hexagonal TiMoN2 (space group P63/mmc, No. 194) by DFT (PBEsol) => bulk modulus K 332 GPa
orthorhombic CuS2 (space group Pnnm, No. 58) by DFT (PBEsol) => Debye temperature derived from elastic moduli 382.6 K; vs experiment: CuS2 (Pa-3): Debye temperature = 388 K (calorimetric, low-temperature specific heat)
trigonal GaAl2P2As (space group P3m1, No. 156), under biaxial strain of +2% in the (0001) plane by DFT (LDA) => volume per atom 21.3 Å³ per atom
cubic K3BrO (space group Pm-3m, No. 221) by HSE06@PBE => theoretical direct gap E_g,dir 2.417 eV